| Formula | Symmetry | System | Theory | Remark | Result | experiment |
|---|---|---|---|---|---|---|
| In₂Ga₂SSe₃ | #8 | - | PET-OMAD-S+D3(BJ) (machine-learned potential) | - | lowest optical phonon at the zone centre (negative if imaginary) 40.31 cm⁻¹ | - |
| (100)-oriented SrCu₂O₃ surface | #65 | 5.9 Å thick | PBEsol | - | surface energy 0.96 J/m² | - |
| (110)-oriented VCoSi surface | #216 | 9.6 Å thick | PBE | - | surface energy 2.69 J/m² | - |
| (001)-oriented FeMoSi₂ surface | #4 | 4.7 Å thick | vdW-DF-C09 | - | net moment 0.62 μB per atom | - |
| Si₃CGe₂ | #119 | neutral vacant Si site (Va_{Si}) (next to 2 Ge and 2 Si), 30-atom cell, μi = μi(pure element) | PET-MAD-S 1.6 (machine-learned potential) | - | defect formation energy 1.64 eV | - |
| Ga₇P₄As₃ | #146 | substitutional In impurity at the Ga site (In_{Ga}) (site 1 of 3), 1 out of 14 | HSE06@PBE | - | calculated widest gap near the Fermi level 1.934 eV; calculated gap between filled and empty levels 1.934 eV | - |
| Ga3AlS6 | Cm | (010) surface, 7.3 Å film | HSE06 | doubtful: the cells may differ in a second way, such as a distortion that only some of them made, so their differences needn't come from the stated change | calculated band gap 2.56 eV | - |
| GaS (gallium monosulfide) | #166 | 2D form, 3 ML | LDA | - | ionization potential 5.84 eV | GaS (P63/mmc): ionisation energy 6.5 eV (ultraviolet photoemission in ultrahigh vacuum) |
| GeSi₃ | #160 | - | PBEsol | - | lattice constant a 3.888 Å; lattice constant c 19.04 Å | - |
| K4ZnP2 | R-3m | (11-20) surface, 14.1 Å film | HSE06@PBE | - | ionization potential 3.21 eV | - |
| WMoS₂Te₂ | #156 | substitutional As impurity at the S site (As_{S}) (next to 3 W), As doping level: 25% | rVV10 | - | lattice constant a 3.418 Å; mean distance from the doped site to its 3 nearest neighbours 2.575 Å; change in volume per atom 0.995 % | - |
| GeSi5C5Sn | P3m1 | Ga substituting for Si (site 1 of 5), 1 in 20 | vdW-DF-C09 | doubtful: it includes the strain energy of another functional's geometry | substitution energy 0.54 eV | - |
| HfTi | C2 | (100) surface, 14.4 Å film | LDA | - | work function 3.32 eV | - |
| (11-20)-oriented CaZnO₂ surface | #166 | 6.4 Å thick | BLYP+D3 | doubtful: it includes the strain energy of another functional's geometry | surface energy 1.78 J/m² | - |
| (010)-oriented Ni₂GeSi surface | #11 | 6.9 Å thick | PBE+rVV10L | - | density of states within about 0.2 eV of the Fermi level 0.463 states/eV per atom | - |
| (110)-oriented chalcopyrite MgSnAs₂ surface | - | 6.5 Å thick | r2SCAN | - | electron affinity 4.62 eV | - |